Computed values

When Al₂TeS₂ (Cmc2₁) is calculated with r2SCAN+rVV10, the computed direct band gap is 2.67 eV.
When the Hf-Zr-Cu compound HfZrCu (Ima2) is calculated with linear response in r2SCAN, the electron-phonon mass enhancement parameter λ is 1.39.
We ran r2SCAN on Zr₃Ru₃Sb₂As (P6̄2m) and found that its volume is 18 Å^3/atom.
We ran r2SCAN, from the Fermi surface on Th₄Si₃Te₂ (P3̄m1) and found that its ⟨ħω_p⟩ is 3.43 eV.
When the Ti-Cu compound Ti₃Cu (P4/mmm) is calculated with r2SCAN, the formation energy is -0.1 eV/atom.
We ran optB86b-vdW on tetragonal lanthanum oxide chloride (P4/nmm) and found that its formation energy is -3.4 eV/atom. In experiments on LaOCl (P4/nmm), the formation enthalpy is -1028 kJ/mol (powder, 298 K, oxide melt drop solution calorimetry).
When the Sr-Pd-Ga compound SrPdGa₃ (Cmcm) is calculated with r2SCAN, the volume is 20 Å^3/atom.
We ran r2SCAN+rVV10 on Zr2Pt3AgSb3 (Imm2) and found that its density is 10.66 g/cm³ and its E_coh is 5.48 eV/atom.
When Hg₃AsSe₄I (P6₃mc) is calculated with r2SCAN+rVV10, the volume is 29 Å^3/atom.
We ran PBE on the hafnium technetium copper antimonide Hf₂TcCuSb₂ (P4̄m2) and found that its computed VBM–CBM gap is 0.0 eV.
When Ba3TaAs3O (Pnma) is calculated with r2SCAN+rVV10, the magnetic moment per atom is 0.0 Bohr magnetons per atom.
When K₂MnSbCl (P4/nmm) is calculated with r2SCAN+rVV10, the computed VBM–CBM gap is 1.1 eV.
When the titanium aluminum boride TiAl₂B₄ (Immm) is calculated with PBEsol, the magnetic moment per atom is 0.0 Bohr magnetons per atom.
When HP3-silicon(IV) sulfide is calculated with vdW-DF-cx, the volume is 21 Å^3/atom. In the lab, it shows a volume of 21.34 Å³/atom (diffraction).
When the zirconium beryllium silicide ZrBeSi (I4₁md) is calculated with PBEsol, the electrical resistivity of a square nanowire 8 nm wide at room temperature is 87.5 micro-ohm cm.
When the barium gold silicide BaAu₂Si₂ (I4/mmm) is calculated with r2SCAN, the density is 8.82 g/cm³, the decomposition energy ΔE_d (compound minus competing phases) is 97 meV atom⁻¹, the E_coh is 4.06 eV/atom and the electronic DOS g(E_F) is 0.49 per eV per atom.